DFT results

Ti2VTc [Fm-3m], (331) slab / r²SCAN / surface energy σ: 2.48 J/m²
ZnAl10O16 [R3m] / r²SCAN / elastic shear modulus: 115 GPa / modulus of elasticity in tension: 292 GPa
Li4CdP2 [Cc] / G0W0@r2SCAN (with r2SCAN's spin-orbit coupling added) / computed minimum direct band gap (G0W0+SOC): 2.10 eV / computed energy of the minimum direct gap above Eg in G₀W₀ with SO coupling: 0.00 eV
LaYCu2Sn2 [P3m1] / r²SCAN / net magnetic moment μ: 0.00 μB per atom
MnCoZn2 [I4/mmm], (001) slab / r²SCAN / surface energy σ: 1.81 J/m²
ε-Cu3Sn [Pmmn], (021) slab / r²SCAN / work function: 4.46 eV
Sr3PbHf4Ge4O20 [C2] / r²SCAN / ΔHf: -2.88 eV atom⁻¹
La2O [P4/mmm], (110) surface / r²SCAN / surface energy σ: 0.69 J/m²
CsZr2Ti3NbO13 [P-1] / r2SCANh / static dielectric constant ε0: 14.1
Mg3Cu2H [I4/mmm] / r²SCAN / elastic shear modulus: 30 GPa / modulus of elasticity in tension: 78 GPa
SiN2S3O14 [P321] / rev-vdW-DF2 / V/N: 15.1 A^3/atom
TaW [Fd-3m], wavelength: 633, thickness: 10 / r²SCAN / chroma: 2 / solar-weighted absorptance of a planar surface: 36 % / daylight transmittance at a film thickness of 10 nm: 21 % / width of the spectral range with hyperbolic behavior: 0.00 eV / absolute reflectance anisotropy between polarizations at 633 nm: 0 points
Ba2Sn4Te5Se [P-3m1], carriers: both / PBEsol, with HSE06's band energies / acoustic phonon contribution to electron resistivity (to the nearest 5%): 5 % / m*_DOS (electrons, HSE06 bands): 0.28 m_0 / hole mobility along the highest-mobility axis (full matrix elements): 310 cm² V⁻¹ s⁻¹ / basal-plane hole mobility (tetragonal, trigonal or hexagonal crystal): 310 cm² V⁻¹ s⁻¹ / μ(m*_DOS/m0)^(3/2) for holes: 28 cm² V⁻¹ s⁻¹ / momentum relaxation time τm for holes: 24 fs
NbBe2C2 [P-3m1], (01-13) slab / r²SCAN / surface energy σ: 1.90 J/m²
(ClF2)(PF6) [C2/c] / r2SCAN+rVV10 / net magnetic moment μ: 0.00 μB per atom
Ag2CuTaTe4 [P-42m], temperature: 300 / Boltzmann equation in r2SCAN / average κL at 300 K (BTE, r2SCAN): 2.67 W m-1 K-1 / 300 K lattice thermal conductivity (LTC) in the lowest-κ direction from r2SCAN Boltzmann transport calculations: 2.39 W m-1 K-1 / κL anisotropy (max/min) at 300 K from the r²SCAN phonon BTE: 1.35 / ⟨Γ/ω⟩ (phonon BTE, r2SCAN, 300 K): 2.43 % / off-diagonal share of the lattice thermal conductivity at 300 K from r2SCAN Boltzmann transport: 1.48 %
NaSn2As2 [R-3m] / optB86b-vdW / V/N: 25.9 A^3/atom; vs expt.: volume = 25.55 Å³/atom (diffraction)
YNb3O6 [P-62m] / HSE06 / computed band gap including spin-orbit coupling: 1.89 eV / formation energy ΔEcp relative to the most competing phases: -47 meV atom⁻¹
RbCrTiV2O8 [P-1] / r2SCAN+U / compression modulus: 154 GPa
In3AsS3 [Cm], (010) surface / r2SCAN+rVV10 / surface energy σ: 0.56 J/m²
Sc3Os3Ge2B [P-62m], (0001) slab / r²SCAN / surface energy σ: 2.22 J/m²
HfTi5GaBiH2 [P4/mmm] / PBEsol / net magnetic moment μ: 0.00 μB per atom
Ba4Tc6O19 [I23] / HSE06 / computed Eg^dir: 0.24 eV
V2Si4O11 [P1] / r2SCAN+U / ΔHf: -2.93 eV atom⁻¹
Ra7BaPd2Te2 [P2_1/m] / r2SCAN+rVV10 / V/N: 52.6 A^3/atom
B9C2N9 [R3m] / HSE06 / V/N: 5.8 A^3/atom
NaSr3Si4 [Pmm2] / r²SCAN / V/N: 26.9 A^3/atom
WReSi2 [P-6m2] / Meep, on r2SCAN / dense-line contrast of the mask: 95.6 % / reticle-induced offset in best focus between two pitches: 4.5 nm
NaCaPbInSe4 [C2/c], (112) slab / r²SCAN / surface energy σ: 0.36 J/m²
NaCoPtO4 [Pnma] / r²SCAN / V/N: 9.9 A^3/atom
MoTc2C2 [P-6m2] / r²SCAN / net magnetic moment μ: 0.00 μB per atom
CaBi3Ge3Sb5O24 [P3] / r²SCAN / compression modulus: 134 GPa